Calculated properties

When Sr6ZnAl2 (Immm, #71) is calculated with r2SCAN, the Al–Al nearest-neighbor distance is 2.58 Å, the minimum Sr–Al interatomic distance is 3.34 Å and the minimum Sr–Zn interatomic distance is 3.54 Å. When Zr6MoCo5 (Cmmm, #65) is calculated with r2SCAN, the mean atomic volume is 17 Å3/atom. We ran r2SCAN on NiRh2Se4 (C2/m, #12) and found that its plasma frequency ω_p is 1.33 eV, its Fermi velocity v_F (rms) is 1.96 ×10⁵ m/s, its λ × ρ_0 is 59.5 ×10⁻¹⁶ Ω m², its ħω_p,min is 1.20 eV, its largest principal value of ω_p is 1.54 eV and its electrical resistivity times electron mean free path (ρ·λ) for transport along the best axis is 46.6 ×10⁻¹⁶ Ω m². We ran r2SCAN + SOC on K2Ca2(CO3)3 (R3) and found that its energy separation of the spin-split valence bands is 0.00 meV and its CB spin splitting is 0.00 meV. We ran r2SCAN on Tm5NiPb3 (P63/mcm, #193) and found that its imaginary part of the interband dielectric function at 3 eV is 13 and its imaginary part of the interband dielectric function at 5 eV is 8.7. When Ni7GaSb2 (I4/mmm, #139) is calculated with r2SCAN, the unscreened intraband plasma energy is 3.88 eV, the lowest of the three principal unscreened plasma energies is 3.71 eV, the position of the lowest plasmon resonance is 17.03 eV, the LSPR quality factor −ε′/ε″ (λ = 633 nm) is 0.67, the fraction of incident sunlight absorbed by an opaque specimen is 34 % and the VLT (10 nm film) is 28 %. When Cs2NaTlAs2 (Ibam, #72) is calculated with r2SCAN+rVV10, the magnitude of e²qQ/h at the Na site is 2.02 MHz, the highest Na NQR frequency is 1.02 MHz, the principal EFG component V_zz at the Tl site is 3.19 ×10²¹ V/m², the Tl-site field-gradient asymmetry parameter is 0.74, the principal EFG component V_zz at the As site is -18.8 ×10²¹ V/m² and the As-site field-gradient asymmetry parameter is 0.00. When Ba2Pd3In5 (Ibam, #72) is calculated with r2SCAN, the indium 5p occupation number per atom is 2.2 and the occupied In 5p band center relative to the Fermi level is -2.47 eV. We ran r2SCAN shifted to the HSE06 gap on Ca4MgSi2N6 (Fddd) and found that its RI (long-wavelength limit) is 2.13, its ε_inf is 4.52, its real part of the complex refractive index at 589 nm is 2.20, its birefringence Δn at long wavelengths is 0.018, its optical birefringence at 589 nm is 0.029 and its V-number is 22. When NH4CuPO4·H2O (P21/c, #14) is calculated with r2SCAN+rVV10, the net spin moment is 0.0 μ_B/atom. When La8CoRhAu2 (P2/m, #10) is calculated with r2SCAN, the rhodium 4d occupation number per atom is 8.2, the occupied Rh 4d band center relative to the Fermi level is -2.88 eV, the gold 5d occupation number per atom is 9.5 and the occupied Au 5d band center relative to the Fermi level is -5.12 eV. When AcMgSnBr (R-3m, #166) is calculated with r2SCAN+rVV10, the minimum Mg–Sn interatomic distance is 2.93 Å and the minimum Ac–Br interatomic distance is 3.22 Å. We ran r2SCAN on Th2Tl (I4/mcm) and found that its CIELAB lightness L* is 86, its a* is -3, its b* value is 2 and its metric chroma C*_ab is 3. When CaAgZnSi2 (I-4m2, #119) is calculated with r2SCAN, the K_0 is 82 GPa. We ran r2SCAN on Ti5Ir4Zn (P4/mmm, #123) and found that its plasma frequency ω_p is 4.80 eV, its Fermi velocity v_F (rms) is 3.65 ×10⁵ m/s, its λ × ρ_0 is 8.45 ×10⁻¹⁶ Ω m², its ħω_p,min is 2.66 eV, its largest principal value of ω_p is 5.57 eV and its electrical resistivity times electron mean free path (ρ·λ) for transport along the best axis is 6.35 ×10⁻¹⁶ Ω m². We ran r2SCAN+rVV10 on C14H16CdCl4N2 (P21/c, #14) and found that its minimum N–H interatomic distance is 1.04 Å, its minimum H–C interatomic distance is 1.08 Å, its C–C nearest-neighbor distance is 1.35 Å, its minimum H–Cl interatomic distance is 2.11 Å and its minimum Cd–Cl interatomic distance is 2.57 Å. We ran r2SCAN+rVV10 on La5PdSe8 (I-4, #82) and found that its electron DOS effective mass is 10 mₑ, its electron effective density of states (Nc) at 300 K is 8.3e+20 cm^-3, its energy separation to the next conduction band of the same spin is 0.46 eV, its hole effective mass is 2.6 mₑ, its hole density-of-states effective mass is 6.5 mₑ and its effective density of states for holes at T = 300 K is 4.1e+20 cm^-3. When K2C2O4 (Pbam) is calculated with r2SCAN + SOC, the energy separation of the spin-split valence bands is 0.00 meV, the valence-band spin-splitting coefficient α is 0.00 eV Å, the CB spin splitting is 0.00 meV and the conduction-band spin-splitting constant α is 0.00 eV Å. We ran r2SCAN on Ca2Ag3GaGe4 (P-4m2, #115) and found that its Ca 3d partial density of states at the Fermi level per eV per Ca atom is 0.18, its Ag 4d partial density of states at the Fermi level per eV per Ag atom is 0.069, its Ga 4s partial density of states at the Fermi level per eV per Ga atom is 0.041, its Ga 4p partial density of states at the Fermi level per eV per Ga atom is 0.051, its Ge 4s partial density of states at the Fermi level per eV per Ge atom is 0.049 and its Ge 4p partial density of states at the Fermi level per eV per Ge atom is 0.35. When GdMgPd (P-62m, #189) is calculated with r2SCAN (remark: metallic, and in good metals electrons carry most of the heat), the K/μ is 3.28, the v_l is 3.78 km s⁻¹, the S-wave velocity V_S is 1.76 km s⁻¹, the Debye sound velocity v_D is 1.98 km s⁻¹, the Debye temperature T_D is 210 K and the minimum lattice thermal conductivity is 0.52 W m-1 K-1. We ran r2SCAN on Ca3Au2Sn (P4/mmm, #123) and found that its imaginary part of the interband dielectric function at 3 eV is 6.2 and its imaginary part of the interband dielectric function at 5 eV is 4.8. We ran r2SCAN on K2NaCeF8 (I-4m2, #119) and found that its Ce magnetic moment is -0.04 μB and its F magnetic moment is 0.13 μB. Experimentally, MnGa2S4 (I-4) has a band gap of 3.47 eV (single crystal, in the basal plane, spectroscopic ellipsometry). We ran HSE06 on MnGa2S4 (P-42m, #111) and found that its calculated E_gap is 2.7 eV. When CaNiCu (Cm) is calculated with r2SCAN, the plasma frequency ω_p is 3.99 eV, the Fermi velocity v_F (rms) is 4.40 ×10⁵ m/s, the λ × ρ_0 is 14.8 ×10⁻¹⁶ Ω m², the ħω_p,min is 2.97 eV, the largest principal value of ω_p is 4.68 eV and the electrical resistivity times electron mean free path (ρ·λ) for transport along the best axis is 11.2 ×10⁻¹⁶ Ω m².